According to TASK, ordered GeS0.5Se0.5 (Pmn21, orthorhombic) has a calculated energy band gap of 1.3 eV. When GeS0.5Se0.5 (alloy, Pnma) is measured, the band gap is 1.38 eV (polarised absorption and photoreflectance).

At the PBEsol level, HfPdNi2Ge2 (P4mm) shows a calculated energy band gap of 0.0 eV.